Calculated properties

[HSE06] AlGaB2P4 [No. 6]: calculated minimum direct band gap = 1.328 eV
[PBEsol] CdMnCl2 [No. 12]: mean atomic volume = 24.5 Å^3/atom
[r2SCAN] Al3InSb4 [No. 160]: min. optical phonon freq. at Γ (imag. as negative) = 35.15 1/cm, average κ_L at room temperature = 20.05 W/(m·K), phonon thermal conductivity κ_ph in the plane normal to c at room temperature = 24.22 W/(m·K), Tr(κ_L)/3 at room temperature with zero isotopic mass variance = 20.52 W/(m·K)
[HISS] MoW2Ta [No. 71], at p = 8 GPa: mean atomic volume = 15.7 Å^3/atom
[r2SCAN] Nb4TiTaSi4 [No. 83], -0.5% isotropic strain within the (001) plane: mean atomic volume = 15.6 Å^3/atom
[TM] AlPt2Sc [No. 194]: calculated band gap = 0.00 eV
[MS1] InGaNAs [Pmn21]: mean atomic volume = 18.9 Å^3/atom
[AM05] BaMgHg2Al2 [P-3m1]: formation energy from the elements = -0.41 eV atom⁻¹
[B1WC] MoO3 [No. 173], +2.4% isotropic strain within the (10-10) plane: calculated minimum direct band gap = 3.859 eV [measured: MoO3 (orthorhombic alpha-MoO3, Pnma): smallest direct gap = 3.2 eV (nanostructure, diffuse reflectance spectroscopy)]
[PBEsol] RbGaIn2Cl6 [R3] (remark: doubtful): conduction-band effective mass = 2.09 m₀
[r2SCAN] Lu3InC6N12 [R3]: ρ = 4.449 g cm⁻³, mean nearest-neighbour distance = 1.411 Å, length of lattice vector a = 6.228 Å, lattice parameter c = 29.33 Å, average bond length from Lu to its 6 closest atoms = 2.299 Å, average bond length from In to its 6 closest atoms = 2.256 Å
[MACE-MPA-0 (machine-learned potential)] AlNiCaSi2 [No. 119]: formation energy from the elements = -0.53 eV atom⁻¹
[r2SCAN] V2Ta [No. 63]: mean density of states in a window of roughly ±0.2 eV centred on E_F = 1.536 states/eV per atom
[HISS] Heusler SnRu2Mn (remark: not the ground state): calculated band gap = 0.00 eV
[HSE06] Be5S4Te [I-4m2]: formation energy from the elements = -0.97 eV atom⁻¹
[LDA] AgPdSrBa [No. 38], +2% isotropic strain within the (001) plane: mean density of states in a window of roughly ±0.2 eV centred on E_F = 0.534 states/eV per atom, average v_F = 4.669 10⁵ m/s, E_strained − E_unstrained = 3.563 meV per atom, half-trace of the in-plane stress tensor (compression negative) = 1.098 GPa
[MACE-MPA-0 (machine-learned potential)] Cu3Hg2 [No. 12]: mean atomic volume = 16.1 Å^3/atom
[WC] InNbTi2 [No. 123]: mean atomic volume = 17.8 Å^3/atom
[PBEsol] Zr2NiAl [Pmm2]: incompressibility = 110 GPa
[PBEsol] SnPbHgSe3 [No. 156]: formation energy from the elements = -0.35 eV atom⁻¹
[HSE06+D3(BJ)] GaIn3Se3S [No. 8], at p = 6 GPa: min. optical phonon freq. at Γ (imag. as negative) = 44.31 1/cm
[MACE-MPA-0 (machine-learned potential)] Al8LaCa3 [No. 156]: mean atomic volume = 21.5 Å^3/atom
[rigid-ion Morse (force field)] Mg2ZrO4 [Pbam]: mean atomic volume = 11.6 Å^3/atom
[PBEsol] InNa4I5 [No. 71]: transverse wave speed c_T in a polycrystalline solid = 1.415 km/s, elastic-constant Debye temperature T_D = 144.5 K